Computed values

## CdZnGe2P4 [I-4]
DD-RSH-CAM with spin-orbit coupling results
computed band gap: 1.90 eV

## CaMn2F6 [I4/mmm]
r²SCAN+U results
computed band gap: 4.63 eV

## LuYO3 [P3m1]
r²SCAN results
computed band gap: 4.76 eV

## Be2SnGeP4 [I-4]
HSE06 results
computed band gap: 1.60 eV

## CuHg2AlS4 [I-4]
an optimally tuned hybrid with spin-orbit coupling results
computed band gap: 1.50 eV

## TbNbO4 [C2/c]
HSE06 results
remark: 4f levels left out
computed band gap: 5.22 eV

## RuGa3 [P42/mnm]
r²SCANh results
computed band gap: 0.97 eV

## HgBe2S3 [Fdd2]
r²SCAN+rVV10 results
computed band gap: 2.61 eV

## CIF3 [Cmce]
DD-RSH-CAM with spin-orbit coupling results
computed band gap: 6.63 eV

## Ag2ZnSiTeSe3 [Cm]
r²SCAN+rVV10 results
computed band gap: 0.61 eV

## NaSbF6 [Fm-3m]
r²SCAN+rVV10 results
computed band gap: 6.25 eV

## Sr2SnO4 [P42/ncm]
evGW0 results
computed band gap: 5.47 eV
experimental value: Sr2SnO4 (Cmce): optical gap 4.6 eV (roughly, at an unstated temperature, by optical absorption)

## CsDyS2 [P63/mmc]
HSE06 results
remark: 4f levels left out
computed band gap: 3.07 eV

## Co3S4 [Fd-3m]
r²SCAN results
computed band gap: 0.50 eV

## Ba2PrRuO6 [C2/m]
r²SCAN+rVV10 results
remark: 4f levels left out
computed band gap: 1.08 eV

## PtSe [P42/mmc]
DD-RSH-CAM with spin-orbit coupling results
computed band gap: 1.04 eV